DFT results

Formula; Symmetry; Functional; Equilibrium volume V0 within the random phase approximation (RPA) [Å³/atom]; observed
montebrasite (LiAl(PO4)(OH)); -; the RPA on the volume (on r²SCAN's orbitals); 8.95; volume 8.90 Å³/atom (diffraction)
tetragonal BeIn2Te4; I-4; the RPA on the volume (on r²SCAN's orbitals); 31.32; -
tetragonal SrMn2Sb2; I4/mmm; the RPA on the volume (on r²SCAN's orbitals); 26.29; -
tetragonal Na2Zn2O3; P4_32_12; the RPA on the volume (on PBEsol's orbitals); 12.88; Na2Zn2O3 (P21/c): volume 12.91 Å³/atom (diffraction)